Simulation summary

| crystal | symmetry | system | functional | remark | formation energy [eV/atom] | experiment |
|---|---|---|---|---|---|---|
| ZrSnSe4 | P2/m | - | vdW-DF-cx | doubtful: it includes the strain energy of another functional's geometry | -0.85 | - |
| Ti₄N₄SO | Cm, monoclinic | - | SCAN | doubtful: it includes the strain energy of another functional's geometry | -1.77 | - |
| CdHgSTe | P3m1, trigonal | - | PET-OMAD-S (machine-learned potential) | - | -0.31 | - |
| Nb₄CN | P2₁/m, monoclinic | - | DFT (PBEsol) | - | -0.76 | - |
| monoclinic lithium metazirconate | C2/c, monoclinic | - | DFT (PBEsol) | doubtful: it includes the strain energy of another functional's geometry | -2.87 | formation enthalpy = -3.044 eV/atom (298 K, Kubaschewski's thermochemical tables) |
| rock-salt lead sulphide | - | - | DFT-LDA | doubtful: it includes the strain energy of another functional's geometry | -0.59 | formation enthalpy = -100.4 kJ/mol, or -0.5203 eV/atom (298 K) |
| NaLiGe₂Si₂N₆ | Cm, monoclinic | - | DFT (PBE) | - | -0.64 | - |
| AlGa₃Te₂SeS | - | freestanding sheet | PET-OMAD-S+D3(BJ) (machine-learned potential) | - | -0.33 | - |
| Co4Ni3Cu5 | Pmm2 | - | PET-OMat-S (machine-learned potential) | - | 0.08 | - |
| InGaAl₆As₈ | P1, triclinic | - | r2SCAN meta-GGA | doubtful: it includes the strain energy of another functional's geometry | -0.57 | - |
| LiCu₃ | I4/mmm, tetragonal | - | PET-MAD-S 1.6 (machine-learned potential) | - | -0.02 | - |
| Heusler ScCu₂In | Fm3̄m, cubic | - | DFT (PBEsol) | - | -0.37 | - |
| YScGeSiO₇ | P1, triclinic | - | DFT (PBE) | - | -2.88 | - |
| Y3Sc2InN6 | P3m1 | - | DFT (PBE) | - | -1.42 | - |
| Zn₂In₂Se₃S | P4/mmm, tetragonal | - | PET-OMat-S (machine-learned potential) | - | -0.41 | - |
| Cs2AgSbI6 | P4/mmm | - | DFT (PBEsol) | - | -0.98 | - |
| InGaNAs | R3m | - | DFT-LDA | - | -0.19 | - |
| NaBiZr₂O₆ | C2/m, monoclinic | - | DFT (PBE) | doubtful | -2.51 | - |
| TaNiAl₂ | I4̄m2, tetragonal | - | DFT-LDA | - | -0.22 | - |
| InGaSe₂ | P6₃mc, hexagonal | - | PET-OMAD-S+D3(BJ) (machine-learned potential) | - | -0.45 | - |
| CdHgZnS₃ | Cm, monoclinic | - | PBE+D3 | doubtful: it includes the strain energy of another functional's geometry | -0.65 | - |
| Mg₂Cd₂HgTe₂Se₃ | P1, triclinic | - | DFT (PBEsol) | - | -0.63 | - |
| Ga₄TeSe₃ | Cm, monoclinic | - | r2SCAN+D3(BJ) | - | -0.60 | - |
| Sn₂Si₉Ge | Fmm2, orthorhombic | - | r2SCAN meta-GGA | - | 0.18 | - |